compound  symmetry  system  method  remark  result  experiment
BiGaO3  C2/m  -  HSE06@PBE  -  computed E_gap 2.6 eV  -
h-MgO  P63/mmc  started as P63/mmc  GW (G₀W₀@PBE)  -  computed E_gap 5.8 eV  MgO (Fm-3m): band gap = 7.83 eV
ZrPt3Si3Ge  Pm  at 12 GPa  PBEsol  -  longest Ge bond length in the first coordination shell 2.751 Å; ΔV/V -6.636 %  -
CdZnO2  P1  -  r²SCAN  -  computed E_gap 0.5 eV  -
boron antimonide  No. 187  -  rev-vdW-DF2  -  lowest Γ-point phonon frequency excluding acoustic modes (imaginary reported as negative) -167.3 cm⁻¹  -
PtInAl  No. 216  biaxially strained by +1.2% in the (001) plane  r²SCAN  -  density of electronic states g(E) within roughly 0.2 eV on either side of the Fermi level 0.369 states/eV per atom; average electron speed at the Fermi level 11.20 10⁵ m/s; energy difference ΔE with respect to the unstrained lattice 2.295 meV per atom; ⟨σ∥⟩ (tension positive) 1.617 GPa  -
SnGeSe4  P2/m  -1% uniaxial strain along [001]  PBE+D3(BJ)  -  longest Ge bond length in the first coordination shell 2.603 Å; avg. transverse strain εT 0.353 %  -
ZrSi  Cmmm  -  PET-MAD-S 1.6 (machine-learned potential)  -  formation enthalpy -0.6 eV/atom  ZrSi (FeB type, Pnma): formation enthalpy = -37 kcal/mol (298 K)
Hf3Si3N8  No. 44  at p = 16 GPa  LDA  -  computed E_gap 1.7 eV  -
δ2-molybdenum mononitride  -  -  PBE  -  volume per atom 10 Å3/atom  MoN (P63mc): volume = 10.01 Å³/atom (diffraction)
LiMg2Ag  Fm-3m  +0.75% uniaxial strain along [111]  PBE  -  volume per atom 19 Å3/atom  -
Al2TaNbO8  I-4  -  MACE-MPA-0 (machine-learned potential)  -  lowest Γ-point phonon frequency excluding acoustic modes (imaginary reported as negative) 154.7 cm⁻¹  -
wurtzite AlSb  P63mc  -  PET-MAD-S 1.6 (machine-learned potential)  -  bulk modulus B0 52 GPa  AlSb (F-43m): bulk modulus = 58.17 GPa
Al3B5N8  Pmm2  -  HSE06@PBE  -  computed minimum direct band gap 4.144 eV  -
GaAl3B2N6  P3m1  at 4 GPa  PET-MAD-S 1.6 (machine-learned potential)  -  volume per atom 9 Å3/atom  -
L10 CoPt  No. 123  -  PBE  -  ħω_p,c 6.355 eV; ρ0λ averaged over transport directions 6.245 10⁻¹⁶ Ω m²; ρλ figure of merit for basal-plane transport 5.863 10⁻¹⁶ Ω m²; ρλ along the c-axis 7.181 10⁻¹⁶ Ω m²  -
Cs4RbF5  No. 12  -  SevenNet-l3i5 (machine-learned potential)  -  formation enthalpy -2.7 eV/atom  -
HfMoTiN3  No. 156  -  PET-OMat-S (machine-learned potential)  without LO-TO splitting  maximum zone-center phonon frequency (no LO-TO splitting) 522 cm⁻¹  -
Ti2CdN2  No. 99  -  LAK  -  formation enthalpy -0.9 eV/atom  -
MgZnO2  No. 156  biaxially strained by +1.5% in the (0001) plane  PBEsol  -  volume per atom 12 Å3/atom  -
Hf3VO8  Immm  -  PET-OMat-S (machine-learned potential)  -  Hill shear modulus 97.62 GPa; VRH Young's modulus 253.2 GPa; polycrystalline Poisson's ratio ν (Hill average) 0.297; polycrystalline longitudinal sound velocity 6.437 km s⁻¹; transverse acoustic velocity vT in polycrystalline form 3.461 km s⁻¹; Debye temperature from elastic constants 500.7 K  -
CoFe  Pm-3m  -  PBE  -  magnetization M 2.3 μ_B/atom  saturation moment per atom = 2.5 μB (0 K)
NiCu2Al3  No. 123  -  PBE  doubtful: it relaxed to a cell whose proportions differ from the given one's by over 8%  density of electronic states g(E) within roughly 0.2 eV on either side of the Fermi level 0.225 states/eV per atom  -
ZrPtS4  No. 10  biaxially strained by -1% in the (100) plane  PBE+D3(BJ)  -  computed E_gap 0.5 eV  -